compound & symmetry & case & functional & remark & result & lab value \\
\hline
(110) rock-salt InN surface & Fm$\bar{3}$m & 8.2 Å film & revPBE+D3(BJ) & - & density of electronic states g(E) within roughly 0.2 eV on either side of the Fermi level 0.230 states/eV per atom & - \\
(001) PdTe$_2$ surface & Pa$\bar{3}$ & 10.0 Å film & GGA-PBE & - & nearest-neighbor distance averaged over all atoms 2.726 Å; film thickness (nucleus to nucleus) 8.526 Å; shortest interatomic distance 2.710 Å & - \\
CaAuAs & P6$_3$/mmc & neutral $\mathrm{Vac_{Au}}$ center, 24-atom cell & SCAN & - & calculated gap between the highest occupied and lowest unoccupied levels 0.000 eV & - \\
(100) Pb$_3$STe$_2$ surface & I4/mmm & 8.9 Å film & GGA-PBE & - & electron affinity 3.95 eV & - \\
(110) WGeSi surface & I4mm & 6.9 Å film & GGA-PBEsol & - & nearest-neighbor distance averaged over all atoms 2.541 Å; film thickness (nucleus to nucleus) 5.014 Å; shortest interatomic distance 2.484 Å & - \\
InGaSSe & P6$_3$mc & two-dimensional (2D) nanosheet, 2 layers & r2SCAN+D3(BJ) & - & calculated E$_{gap}$ 1.60 eV & - \\
MgSiO3 & R3c & - & GGA-PBEsol & - & average electron effective mass 0.43 m_e & - \\
ZrTa$_4$C$_5$ & R$\bar{3}$m & - & r2SCAN+SOC & - & density of electronic states g(E) within roughly 0.4 eV on either side of the Fermi level 0.282 states/eV per atom & - \\
(0001) α-quartz SiO$_2$ surface & P3$_1$21 & 9.1 Å film & PET-OMAD-S (machine-learned potential) & - & surface energy σ 2.34 J m⁻² & SiO2 (quartz, P3121): mean surface energy = 0.78 J/m² (powder) \\
Al2GaP3 & P3m1 & Pb substituting for Al (site 2 of 2), 1 in 8 & revPBE+D3 & doubtful: the moment doesn't fit the electron count, so bands are partly filled on this k-mesh & cell spin magnetic moment 0.555 μ_B; maximum atom-resolved spin moment 0.095 μ_B & - \\
(010) Mg$_5$ZnO$_6$ surface & Cmmm & 19.0 Å film & r²SCAN & - & calculated E$_{gap}$ 3.01 eV & - \\
(010) ordered Ge$_{0.5}$Si$_{0.5}$O$_2$ surface & P2$_1$/c & 8.6 Å film & PBE+D3(BJ) & - & ionization energy 8.54 eV & - \\
K$_2$Sb$_2$Al$_2$O$_7$ & P$\bar{3}$m1 & - & r²SCAN & - & lattice constant a 5.654 Å; lattice constant c 8.047 Å & a = 5.633, c = 8.045 Å (293 K, diffraction) \\
(001) HfGe$_2$ surface & Cmcm & 5.6 Å film & PET-OMat-S (machine-learned potential) & - & surface energy σ 1.29 J m⁻² & - \\
MoGeSi & Cmmm & (010) surface, 4.0 Å film & GGA-PBE & - & nearest-neighbor distance averaged over all atoms 2.558 Å; film thickness (nucleus to nucleus) 2.692 Å; shortest interatomic distance 2.386 Å & - \\
Hf$_2$ZrS$_6$ & C2/m & two-dimensional (2D) nanosheet, 1 layer & SevenNet-l3i5+D3(BJ) (machine-learned potential) & - & cleavage energy E$_{cl}$ 0.38 J m⁻² & - \\
CaSi$_2$ & - & thin (11$\bar{2}$0)-oriented layer, about 8 Å thick, with Cd for the outermost Ca & GGA-PBEsol & doubtful & density of electronic states g(E) within roughly 0.2 eV on either side of the Fermi level 0.261 states/eV per atom & - \\
LaY$_2$ScO$_6$ & R3 & - & GGA-PBEsol & - & calculated E$_{gap}$ 4.21 eV & - \\
(11$\bar{2}$0) Mg$_2$PCl surface & P$\bar{6}$m2 & 6.7 Å film & GGA-PBEsol & - & nearest-neighbor distance averaged over all atoms 2.531 Å; film thickness (nucleus to nucleus) 4.734 Å; shortest interatomic distance 2.445 Å & - \\
(11$\bar{2}$0) BaSi$_2$ surface & P6/mmm & 16.4 Å film & PBE+D3(BJ) & doubtful: it includes the strain energy of another functional's geometry & surface energy σ 0.54 J m⁻² & - \\
costibite CoSbS & - & - & GGA-PBEsol & - & lattice constant a 3.580 Å; length of lattice vector b 4.788 Å; lattice constant c 5.755 Å & a = 3.608, b = 4.873, c = 5.852 Å (diffraction, on the paper's own axes) \\
Hf3ZrN4 & Imm2 & - & r²SCAN & - & density of electronic states g(E) within roughly 0.2 eV on either side of the Fermi level 0.225 states/eV per atom & - \\
B2 PdAl & Pm-3m & (110) surface, 8.7 Å film & GGA-PBE & - & work function Φ 4.76 eV & - \\
HfZrO4 & P-4m2 & neutral Zr vacancy, under -0.75% of biaxial strain in the (001) plane, 24-atom cell, from the pure elements & LDA & - & energy of formation 17.52 eV & - \\
B1 YSb & - & - & SevenNet-0 (machine-learned potential) & - & volume 30.1 Å^3/atom & volume = 29.28 Å³/atom (diffraction) \\
CsTlClI & P4mm & (110) surface, 10.3 Å film & HSE06@PBE & - & calculated min. direct gap 3.538 eV & - \\
cubic Laves phase CaIr$_2$ & - & neutral $\mathrm{Vac_{Ca}}$ center, 24-atom cell & r²SCAN & - & density of electronic states g(E) within roughly 0.4 eV on either side of the Fermi level 0.826 states/eV per atom & - \\
(110) c-BAs surface & - & 5.1 Å film & r²SCAN & - & work function Φ 5.70 eV & - \\
(110) rock-salt NaCl surface & - & 11.9 Å film & PET-MAD-S 1.6 (machine-learned potential) & - & surface energy σ 0.39 J m⁻² & NaCl (Fm-3m): surface energy = 0.3 J/m² (single crystal) \\
Au$_3$Cu & Cmmm & $\mathrm{Pt_{Cu}}$ center, 25% Pt & GGA-PBEsol & - & lattice constant a 5.742 Å; length of lattice vector b 11.38 Å; lattice constant c 3.958 Å; average of the 12 shortest interatomic distances from the doping site 2.845 Å; volume change per atom 1.176 % & - \\
ordered Sn$_{0.25}$Si$_{0.75}$O$_2$ & Immm & - & r²SCAN & - & calculated largest E$_g$ near the Fermi energy 4.562 eV; calculated gap between the highest occupied and lowest unoccupied levels 4.562 eV & - \\
CdZnSn$_2$O$_6$ & R3 & - & SevenNet-0 (machine-learned potential) & - & B$_0$ 132 GPa & - \\